Simulation summary

In experiments on Cu2MnSiS4 (Pmn21), the ordered moment is 4.1 μB (for Mn, give or take 0.1, at 2 K, by neutron diffraction, on a powder). Within DFT-r2SCAN, wurtzite-stannite Cu2MnSiS4 is found to have a maximum on-site magnetic moment of 4.17 μB, a saturation magnetization of 0.00 T and a magnetic energy difference ΔE = E_other − EFM (lowest-energy other order) of -6 meV per magnetic atom.
monoclinic Zr2Fe2Ni5 intermetallic (space group C2/m, #12) was studied in DFT-r2SCAN, where its maximum on-site magnetic moment equals 2.65 μB, its saturation magnetization equals 0.60 T, its magnitude of the spin polarization at the Fermi level equals 10 % and its magnetic energy difference ΔE = E_other − EFM (lowest-energy other order) equals 14 meV per magnetic atom.
Experiment gives PdCrO2 (R-3m) an ordered moment of 2.2 μB (delafossite, single crystal, for Cr, 2 K, single-crystal neutron diffraction). delafossite PdCrO2 was studied in DFT-r2SCAN, where its maximum on-site magnetic moment equals 2.34 μB, its saturation magnetization equals 0.00 T, its magnitude of the spin polarization at the Fermi level equals 0.00 % and its magnetic energy difference ΔE = E_other − EFM (lowest-energy other order) equals -38 meV per magnetic atom.
Within DFT-r2SCAN, Nd2CoOs3 (space group R-3m) (remark: 4f moments left out) is found to have a maximum on-site magnetic moment of 1.57 μB, a saturation magnetization of 0.13 T, a magnitude of the spin polarization at the Fermi level of 30 % and a magnetic energy difference ΔE = E_other − EFM (lowest-energy other order) of 7 meV per magnetic atom.
Within DFT-r2SCAN, cubic manganese nickel arsenide (MnNi2As) (space group Fm-3m, #225) is found to have a maximum on-site magnetic moment of 3.76 μB, a saturation magnetization of 1.05 T, a magnitude of the spin polarization at the Fermi level of 19 % and a magnetic energy difference ΔE = E_other − EFM (lowest-energy other order) of 62 meV per magnetic atom.
Within DFT-r2SCAN, triclinic lithium silver fluoride (LiAg6F12) (space group P-1, #2) is found to have a maximum on-site magnetic moment of 0.54 μB, a saturation magnetization of 0.13 T and a magnetic energy difference ΔE = E_other − EFM (lowest-energy other order) of -6 meV per magnetic atom.
Within DFT-r2SCAN, monoclinic barium vanadium chloride (Ba2VCl6) (space group P21/c, #14) (remark: the magnetic order is undecided) is found to have a maximum on-site magnetic moment of 2.45 μB, a saturation magnetization of 0.00 T and a magnetic energy difference ΔE = E_other − EFM (lowest-energy other order) of 0.0 meV per magnetic atom.
rhombohedral NiTa8C4S8 (space group R-3m, #166) was studied in DFT-r2SCAN, where its maximum on-site magnetic moment equals 1.21 μB, its saturation magnetization equals 0.06 T, its magnitude of the spin polarization at the Fermi level equals 5 % and its magnetic energy difference ΔE = E_other − EFM (lowest-energy other order) equals 7 meV per magnetic atom.
MnNi3Ga (space group I4/m) was studied in DFT-r2SCAN, where its maximum on-site magnetic moment equals 3.53 μB, its saturation magnetization equals 0.93 T, its magnitude of the spin polarization at the Fermi level equals 17 % and its magnetic energy difference ΔE = E_other − EFM (lowest-energy other order) equals 56.1 meV per magnetic atom.
Within DFT-r2SCAN, orthorhombic europium erbium sulfide (EuEr2S4) (space group Pnma, #62) (remark: 4f moments left out; the magnetic order is undecided) is found to have a maximum on-site magnetic moment of 6.84 μB, a saturation magnetization of 0.00 T and a magnetic energy difference ΔE = E_other − EFM (lowest-energy other order) of -1 meV per magnetic atom.
Within DFT-HSE06, NdPa2O6 (space group P-3m1) (remark: 4f moments left out; the magnetic order is undecided) is found to have a maximum on-site magnetic moment of 0.71 μB and a saturation magnetization of 0.09 T.
hexagonal TiVGeC (space group P63mc, #186) was studied in DFT-r2SCAN (remark: the magnetic order is undecided), where its maximum on-site magnetic moment equals 0.39 μB, its saturation magnetization equals 0.11 T, its magnitude of the spin polarization at the Fermi level equals 1 % and its magnetic energy difference ΔE = E_other − EFM (lowest-energy other order) equals 2 meV per magnetic atom.
Within DFT-r2SCAN, orthorhombic chromium molybdenum oxide (CrMoO4) (space group Cmmm, #65) is found to have a maximum on-site magnetic moment of 2.33 μB, a saturation magnetization of 0.00 T and a magnetic energy difference ΔE = E_other − EFM (lowest-energy other order) of -32 meV per magnetic atom.
orthorhombic copper chromium oxide (CuCrO4) (space group Cmcm, #63) was studied in r2SCAN+U, where its maximum on-site magnetic moment equals 0.72 μB, its saturation magnetization equals 0.00 T and its magnetic energy difference ΔE = E_other − EFM (lowest-energy other order) equals -3 meV per magnetic atom.
Within DFT-r2SCAN, tetragonal Fe5Cu4 intermetallic (space group I4/mmm, #139) is found to have a maximum on-site magnetic moment of 2.92 μB, a saturation magnetization of 1.54 T, a magnitude of the spin polarization at the Fermi level of 66 % and a magnetic energy difference ΔE = E_other − EFM (lowest-energy other order) of 50 meV per magnetic atom.
triclinic Ca2Cu(PO4)2 (space group P-1, #2) was studied in r2SCAN+U+rVV10 (remark: the magnetic order is undecided), where its maximum on-site magnetic moment equals 0.73 μB, its saturation magnetization equals 0.07 T and its magnetic energy difference ΔE = E_other − EFM (lowest-energy other order) equals 0.0 meV per magnetic atom.
Measurements on BaFeF4 (Cmc21) find an ordered moment of 4.1 μB (for Fe, 4.2 K). BaFeF4 (space group Cmc21) was studied in r2SCAN+U, where its maximum on-site magnetic moment equals 3.42 μB, its saturation magnetization equals 0.00 T and its magnetic energy difference ΔE = E_other − EFM (lowest-energy other order) equals -19 meV per magnetic atom.
When GdAl2 (Fd-3m) is measured, the saturation moment per atom is 2.37 μB. Within DFT-r2SCAN, cubic GdAl2 intermetallic (space group Fd-3m, #227) is found to have a maximum on-site magnetic moment of 7.34 μB, a saturation magnetization of 1.44 T, a magnitude of the spin polarization at the Fermi level of 11 % and a magnetic energy difference ΔE = E_other − EFM (lowest-energy other order) of 21 meV per magnetic atom.
Fe7Ni2 (space group Fmmm) was studied in DFT-r2SCAN, where its maximum on-site magnetic moment equals 2.97 μB, its saturation magnetization equals 2.34 T, its magnitude of the spin polarization at the Fermi level equals 62 % and its magnetic energy difference ΔE = E_other − EFM (lowest-energy other order) equals 97 meV per magnetic atom.
Within DFT-r2SCAN, tetragonal Zr2Co2Pb intermetallic (space group P4/mbm, #127) is found to have a maximum on-site magnetic moment of 1.48 μB, a saturation magnetization of 0.00 T, a magnitude of the spin polarization at the Fermi level of 0.00 % and a magnetic energy difference ΔE = E_other − EFM (lowest-energy other order) of -65 meV per magnetic atom.
Within r2SCAN+rVV10, orthorhombic Sc5Tl2Bi2 intermetallic (space group Cmce, #64) (remark: the magnetic order is undecided) is found to have a maximum on-site magnetic moment of 0.17 μB, a saturation magnetization of 0.05 T and a magnitude of the spin polarization at the Fermi level of 74 %.
tetragonal indium selenide (In5Se8) (space group P-42m, #111) was studied in r2SCAN+rVV10 (remark: the magnetic order is undecided), where its maximum on-site magnetic moment equals 0.15 μB, its saturation magnetization equals 0.03 T, its magnitude of the spin polarization at the Fermi level equals 76 % and its magnetic energy difference ΔE = E_other − EFM (lowest-energy other order) equals 0.0 meV per magnetic atom.
orthorhombic Mn3Al4 intermetallic (space group Immm, #71) was studied in revTPSS, where its maximum on-site magnetic moment equals 2.40 μB, its saturation magnetization equals 0.00 T, its magnitude of the spin polarization at the Fermi level equals 0.00 % and its magnetic energy difference ΔE = E_other − EFM (lowest-energy other order) equals -21 meV per magnetic atom.
Measurements on Cr2F5 (C2/c) find an ordered moment of 2.66 μB (for Cr, 2 K, neutron powder diffraction). Cr2F5 (space group C2/c) was studied in r2SCAN+rVV10, where its maximum on-site magnetic moment equals 3.02 μB, its saturation magnetization equals 0.00 T and its magnetic energy difference ΔE = E_other − EFM (lowest-energy other order) equals -10 meV per magnetic atom.
triclinic K4Fe(P3O9)2·4H2O (space group P-1, #2) was studied in r2SCAN+U (remark: the magnetic order is undecided), where its maximum on-site magnetic moment equals 3.48 μB, its saturation magnetization equals 0.09 T and its magnetic energy difference ΔE = E_other − EFM (lowest-energy other order) equals 0.0 meV per magnetic atom.
Within r2SCAN+U, orthorhombic tungsten oxide (W3O8) (space group Pbam, #55) is found to have a maximum on-site magnetic moment of 0.60 μB, a saturation magnetization of 0.00 T, a magnitude of the spin polarization at the Fermi level of 0.00 % and a magnetic energy difference ΔE = E_other − EFM (lowest-energy other order) of -52 meV per magnetic atom.
When Co (P63/mmc) is measured, the ordered moment is 1.71 μB (powder, for Co) and the saturation magnetisation is 1.76 T (hcp, 0 K). Within DFT-r2SCAN, hcp Co (space group P63/mmc, #194) is found to have a maximum on-site magnetic moment of 1.89 μB, a saturation magnetization of 1.92 T, a magnitude of the spin polarization at the Fermi level of 68 % and a magnetic energy difference ΔE = E_other − EFM (lowest-energy other order) of 141 meV per magnetic atom.
Within DFT-r2SCAN, orthorhombic europium gadolinium telluride (EuGd2Te4) (space group Pnma, #62) (remark: the magnetic order is undecided) is found to have a maximum on-site magnetic moment of 7.02 μB, a saturation magnetization of 0.00 T and a magnetic energy difference ΔE = E_other − EFM (lowest-energy other order) of -1 meV per magnetic atom.
rhombohedral Mg2MnGa6 intermetallic (space group R-3m, #166) was studied in DFT-r2SCAN, where its maximum on-site magnetic moment equals 2.87 μB, its saturation magnetization equals 0.00 T, its magnitude of the spin polarization at the Fermi level equals 0.00 % and its magnetic energy difference ΔE = E_other − EFM (lowest-energy other order) equals -66 meV per magnetic atom.
Within DFT-r2SCAN, NdCrB4 (space group Pbam) (remark: 4f moments left out) is found to have a maximum on-site magnetic moment of 1.84 μB, a saturation magnetization of 0.00 T, a magnitude of the spin polarization at the Fermi level of 0.00 % and a magnetic energy difference ΔE = E_other − EFM (lowest-energy other order) of -263 meV per magnetic atom.
Within DFT-r2SCAN, cubic Fe13Pt3 intermetallic (space group Pm-3m, #221) is found to have a maximum on-site magnetic moment of 3.08 μB, a saturation magnetization of 2.24 T, a magnitude of the spin polarization at the Fermi level of 43 % and a magnetic energy difference ΔE = E_other − EFM (lowest-energy other order) of 119 meV per magnetic atom.
Within r2SCAN+U+rVV10, O1-CoO2 (space group P-3m1, #164) (remark: the magnetic order is undecided) is found to have a maximum on-site magnetic moment of 1.04 μB and a saturation magnetization of 0.00 T.